At the PET-OMat-S (machine-learned potential) level, the neutral N_{i} defect in cubic gallium(III) nitride (N-rich environment, 32 atoms per supercell) shows a defect formation energy of 4.3 eV.
According to r2SCAN+D4, the (11-20) surface of wurtzite AlN (P63mc) (9.4 Å film) has a surface formation energy of 2.7 J/m².
At the LDA level, the (100) InPd2As surface (Pmn21) (3.5 Å thick) shows a surface formation energy of 1.1 J/m².
At the r2SCAN level, the neutral C_{Mo} defect (site 1 of 2) in MoSi2C3 (P3m1) (supercell size: 48 atoms) shows a density of electronic states g(E) within roughly 0.4 eV on either side of the Fermi level of 0.241 states/eV per atom.
At the PBE level, the (110) face-centered cubic tin surface (8.5 Å thick) shows a surface formation energy of 0.3 J/m². In the lab, Sn (phase not stated) shows a mean surface energy of 0.685 J/m² (at high temperature, zero creep).
According to PET-MAD-S 1.6 (machine-learned potential), MoW2SiGe5 (C2) has a polycrystalline shear modulus in the Voigt-Reuss-Hill approximation of 122.8 GPa, a Hill Young's modulus E_H of 298.1 GPa, a highest Γ-point phonon frequency of the simulation cell of 356.3 cm⁻¹ and a formation energy referenced to the C222 phases of W2MoSi6 and W2MoGe6 of 15.70 meV per atom.
At the PBEsol level, the (001) lithium gallium oxide surface (I41/amd) (4.3 Å thick) shows a surface formation energy of 1.2 J/m².
According to PBEsol, Al9Nb3Ti4 (P4/mmm) has a density of electronic states g(E) within roughly 0.4 eV on either side of the Fermi level of 0.636 states/eV per atom.
According to PBE, a (0001) film of Co (about 14 Å thick, with Fe for the outermost Co) has an avg. NN distance r_NN of 2.469 Å, an out-of-plane distance between the outermost atoms of 12.20 Å and a d_NN between a substituted site and the rest of the film of 2.542 Å.
According to PBE, the neutral N_{i} defect in Co2FeMoP2 (P-62m) (supercell size: 36 atoms) has a density of electronic states g(E) within roughly 0.4 eV on either side of the Fermi level of 0.775 states/eV per atom, a spin polarization P close to the Fermi level of -20.26 %, a cell spin magnetic moment of 13.4 μB and a maximum site-projected spin moment of 1.784 μB.
According to r2SCAN+rVV10, GeBiSbTe4 (R3m) has an electron effective mass of 0.16 m₀.
At the LDA level, the Sn_{In} defect in ordered In0.5GaAl0.5O3 (R3) (substituted fraction x = 1/4) shows a lattice parameter along the a axis of 5.043 Å, a c-axis lattice parameter of 13.47 Å, an avg. dopant–NN distance (6 neighbors) of 2.168 Å and a ΔV_atom/V_atom of 0.792 %.
According to MACE-MPA-0 (machine-learned potential), InAl2N3 (Cmc21) has a polycrystalline shear modulus in the Voigt-Reuss-Hill approximation of 93.14 GPa, a Hill Young's modulus E_H of 237.0 GPa, a formation energy referenced to the P63mc phases of InN and AlN of 5.249 meV per atom, a Hill-averaged Poisson ratio of 0.272, a theoretical Vickers hardness (H_v, empirical model) of 14.06 GPa and a longitudinal sound speed in the polycrystalline material of 7.860 km/s.
At the PBEsol level, the Ga_{Si} defect (10-fold site) in NiTiZr2Si4 (Pm) (with 25% gallium) shows a density of electronic states g(E) within roughly 0.4 eV on either side of the Fermi level of 0.548 states/eV per atom.
At the MACE-MPA-0 (machine-learned potential) level, chalcopyrite-type ZGP shows a formation energy of -0.2 eV per atom. When ZnGeP2 (I-42d) is measured, the formation enthalpy is -96.7 kJ/mol.
According to PBEsol, the (001) rocksalt sodium bromide surface (Fm-3m) (5.9 Å thick) has a CBM depth below vacuum of 2.2 eV. When NaBr (Fm-3m) is measured, the electron affinity is 0.4 eV (experimental parameter quoted from the review by Poole et al.).